When Bi2Rh3La2 [I213] is calculated with r2SCAN+rVV10, the volume is 24.2 Å³ per atom.
We ran Boltzmann equation in r2SCAN on TaMgLaCaO6 [Pc] and found that its share of the lattice thermal conductivity that is tunnelling between modes at 300 K by the Boltzmann equation in r2SCAN is 14.34 %, its ratio of the best direction's lattice thermal conductivity to the worst's at 300 K by the Boltzmann equation in r2SCAN is 1.24, its lattice thermal conductivity in its worst direction at 300 K by the Boltzmann equation in r2SCAN is 2.98 W/(m K), its mean width of the phonons, as a share of their frequency, at 300 K by the Boltzmann equation in r2SCAN is 2.66 % and its mean lattice thermal conductivity in r2SCAN at 300 K is 3.37 W/(m K).
We ran r2SCAN, from the Fermi surface on Heusler SnAg2Li and found that its mean plasma frequency is 7.25 eV.
When Cd5AuBa2 [Amm2] is calculated with r²SCAN, the volume is 28.6 Å³ per atom.
When wolframite TaInO4 [P2/c] is calculated with HSE06, the static dielectric constant is 16.9.
When a (20-21) slab of Al3MnTa2 [P63/mmc] is calculated with r²SCAN, the surface energy is 2.11 J/m².
We ran r2SCAN+rVV10 on Ca3YSe4 [Cmmm] and found that its net magnetic moment is 0.00 μB per atom.
We ran r²SCAN on MoScGe [P-62m] and found that its density is 6.76 g/cm³, its energy above competing phases is 167 meV/atom, its cohesive energy is 4.96 eV/atom and its states at Fermi level is 0.51 per eV per atom.
When Au3K2RbP2 [R-3m] is calculated with derived from AMSET without the carriers' screening of phonons (r2SCAN's bands fitted to HSE06's, with spin-orbit coupling), and from the phonons' Boltzmann equation (r2SCAN+rVV10), the peak figure of merit with holes at 600 K for the lattice scaled from 300 K is 0.68.
We ran r2SCAN+rVV10 on In2Na2GeS6 [Cc] and found that its computed band gap is 2.71 eV. In the lab, In2Na2GeS6 (Cc) shows a band gap of 3.17 eV (powder, 298 K, UV-vis diffuse reflectance).
When the (221) surface of CrRh3 [Pm-3m] is calculated with r²SCAN, the work function is 4.55 eV.
We ran optB86b-vdW on InScTe3 [R3m] and found that its formation energy is -0.75 eV per atom.